Computed values

1. ordered W0.5Mo0.5SSe (space group Pm), +3% strain applied along the [100] axis: GFN1-xTB (tight binding) theoretical band gap 1.22 eV; vs experiment: W0.5Mo0.5SSe (alloy, P63/mmc): optical gap 1.74 eV (nanostructure, UV-Vis absorbance)
2. AuIn (space group P4/mmm): DFT-LDA (remark: doubtful: it includes the strain energy of another functional's geometry) formation energy -0.10 eV/atom; vs experiment: AuIn (phase not stated): formation enthalpy -10.8 kcal/mol (298.15 K)
3. Fe2Si (space group P63/mmc): DFT (PBEsol) volume 11.0 Å³/atom
4. ordered HgSe0.4Te0.6 (space group I-4m2), using the Cd5Se2Te3 cell parameters: RPBE theoretical band gap 0.00 eV
5. Mo2IrCu (space group Pmm2), at 8 GPa: DFT-LDA volume 13.4 Å³/atom
6. W2Mo3 (space group C2/m), -1.5% uniaxial strain along [100]: DFT (r2SCAN) density of states within about 0.2 eV of the Fermi level 0.498 states/eV per atom, energy relative to the unstrained cell 4.396 meV/atom, uniaxial stress, positive in tension -5.996 GPa
7. Cd3S2Se (space group P3m1), at 3 GPa: rSCAN theoretical band gap 1.25 eV
8. Ba2HgCoO4 (space group P4/mmm): PET-OMat-S (machine-learned potential) bulk modulus 56 GPa